Computed values

Task: estimate the DFT-r2SCAN result for KPt2IrS6 (C2/m).
Answer: V/N 24.7 Å3/atom

Q: What does DFT-HSE06 give for LiSrSeF (P4/nmm, #129)?
A: The V/N is 19.1 Å3/atom.

Q: What does r2SCAN+U give for Li2FeO3 (Fddd, #70)?
A: The V/N is 8.5 Å3/atom.

Task: estimate the r2SCAN+rVV10 result for AgTaCl6 (R3, #146).
Answer: V/N 25.2 Å3/atom

Q: What does DFT-r2SCAN give for HBO2 (P212121)?
A: The V/N is 6.9 Å3/atom.
In experiments on HBO2 (P21/c), the volume is 8.87 Å³/atom (diffraction).

Task: estimate the DFT-PBE result for Y2ScB6 (P6/mmm, #191).
Answer: V/N 11.4 Å3/atom

Q: What does DFT-PBE give for SrCaPb (Pnma, #62)?
A: The V/N is 36.4 Å3/atom.
Experimentally, it has a volume of 35.84 Å³/atom (diffraction).

Task: estimate the r2SCAN+D4 result for LiAuI4 (P2_1/m, #11).
Answer: V/N 35.6 Å3/atom
Experimentally, LiAuI4 (P21/c) has a volume of 33.09 Å³/atom (diffraction).

Q: What does DFT-PBE give for LiPaO3 (I4_1/amd, #141)?
A: The V/N is 15.1 Å3/atom.

Q: What does DFT-r2SCAN give for CaGa2 (I4_1/amd, #141)?
A: The V/N is 22.5 Å3/atom.

Q: What does DFT-PBE give for YRu3B2 (P6/mmm)?
A: The V/N is 13.2 Å3/atom.
Experimentally, YRu3B2 (P6/mmm) has a volume of 13.13 Å³/atom (diffraction).

Task: estimate the r2SCAN+rVV10 result for Pb2PdBr6 (P2_1/c, #14).
Answer: V/N 32.4 Å3/atom